First-principles data

EAM (force field) run on Fe5PdNi6 in Cmmm finished: cell volume per atom = 11.6 A^3/atom
TPSSh run on ZnSiO3 ilmenite finished: computed minimum vertical band gap = 5.337 eV
AM05 run on MnSnNi6 in P4/mmm finished: magnetization M = 0.56 μB per atom
Stillinger-Weber (force field) run on ZnS in P3m1, +2% biaxial strain parallel to (10-10) finished: cell volume per atom = 20.1 A^3/atom; vs experimental value: unstrained ZnS (8-layer polytype, P63mc): volume 19.71 Å³/atom (diffraction)
GGA-PBEsol run on LuPo in Fm-3m finished: cell volume per atom = 29.0 A^3/atom; vs experimental value: volume 29.20 Å³/atom (diffraction)
MS2 run on Ba2Pt2Pd2Sb3 in I-4m2 finished: computed energy band gap = 0.00 eV
HSE run on NaPuCO5 in P63/mmc finished: largest local magnetic moment (spin contribution) = 2.429 μ_B
r²SCAN run on N-Nb2O5 in C2/m, +1.5% biaxial strain in the (100) plane finished: computed energy band gap = 1.98 eV; vs experimental value: unstrained Nb2O5 (phase not stated): band gap 3.4 eV (approximate)
SevenNet-l3i5+D3(BJ) (machine-learned potential) run on Mg2GeTe4 in I-42m, in the Mg2SiTe4 lattice finished: G_VRH = 7.31 GPa, Young's modulus E in the Hill approximation = 20.04 GPa, c11 = 34.99 GPa, c12 = 16.75 GPa, c13 = 29.95 GPa, c33 = 39.53 GPa
OFR2 run on Nb2VPt in P4_2/mmc, FM spin arrangement (remark: doubtful) finished: formation energy from the elements = -0.39 eV atom⁻¹
M06-SX run on C2F6Zn in P2_1/c, at p = 2 GPa finished: computed minimum vertical band gap = 6.579 eV
PBEsol+DMFT run on Sr2FeZnO6 in Fm-3m, at p = 3 GPa finished: computed energy band gap = 0.00 eV
rVV10 run on Pb4Cd2O4BrCl3 in P1, -1.5% biaxial strain parallel to (010) finished: computed energy band gap = 2.22 eV
GGA-PBEsol run on LaNi2Si2N in P4/mmm finished: cell volume per atom = 13.8 A^3/atom
AM05 run on PdNi6Sn4 in P3m1 finished: electronic DOS in a window of about ±0.4 eV centered on the Fermi energy = 0.602 states/eV per atom
r2SCAN+SOC run on Mg2CdTe3 in I4/mmm finished: electronic DOS in a window of about ±0.2 eV centered on the Fermi energy = 0.155 states/eV per atom
r2SCANh run on Mg2HgZnS4 in I-42m finished: computed minimum vertical band gap = 2.794 eV
rev-vdW-DF2 run on ZnN6 in P2_1/c finished: computed energy band gap = 3.37 eV
r2SCAN0 run on CdPb2Br6 in R-3m finished: computed minimum vertical band gap = 4.291 eV
PET-OMAD-S (machine-learned potential) run on orthorhombic-I ZrO2 in Pbca, -0.8% biaxial strain parallel to (001) finished: strain energy = 1.559 meV/atom, average of the two in-plane principal stresses (tension taken as positive) = -2.811 GPa
HSE run on Ca2MgAu2 in Immm finished: cell volume per atom = 25.0 A^3/atom
GGA-PBEsol run on WFe2Ni in P4/mmm, -0.8% biaxial strain parallel to (001) finished: magnetization M = 0.41 μB per atom
HSE run on Y2ScInN4 in Pmm2 finished: computed energy band gap = 1.84 eV
BLYP run on HgZnSSe in Cm (remark: doubtful: the gap is so narrow that the bands may be crossed or inverted) finished: computed minimum vertical band gap = 0.048 eV
GGA-PBEsol run on PdIn5 in P4/mmm, uniaxially strained by -0.75% along [110] finished: cell volume per atom = 24.6 A^3/atom
PET-OMAD-S+D3(BJ) (machine-learned potential) run on Cu4Cl2IBr in I-4 finished: cell volume per atom = 20.4 A^3/atom
HSE run on 2H-ScCuO2 in P6_3/mmc, sheared by +2.4% between the [1-100] and [11-20] axes finished: ⟨d_NN⟩ = 1.905 Å, shortest Cu nearest-neighbour distance = 1.837 Å, first-shell Cu bond distance (max.) = 1.837 Å
bond-order (force field) run on zinc-blende CdSe, +2.4% biaxial strain in (110), no Poisson relaxation finished: strain energy = 11.46 meV/atom, average of the two in-plane principal stresses (tension taken as positive) = 2.637 GPa
r²SCAN run on La2CoCuSi4 in Amm2 finished: electronic DOS in a window of about ±0.2 eV centered on the Fermi energy = 0.421 states/eV per atom
MACE-MPA-0 (machine-learned potential) run on YAl3O6 in R-3 finished: G_VRH = 99.85 GPa, Young's modulus E in the Hill approximation = 251.5 GPa, c11 = 384.1 GPa, c12 = 127.2 GPa, c13 = 66.42 GPa, c33 = 304.2 GPa
optB88-vdW run on Ti2Fe3Al in P4/mmm (remark: doubtful: it includes the strain energy of another functional's geometry) finished: formation energy from the elements = -0.43 eV atom⁻¹
r²SCAN run on Pd4Cd3Ag2 in Immm finished: electronic DOS in a window of about ±0.2 eV centered on the Fermi energy = 0.302 states/eV per atom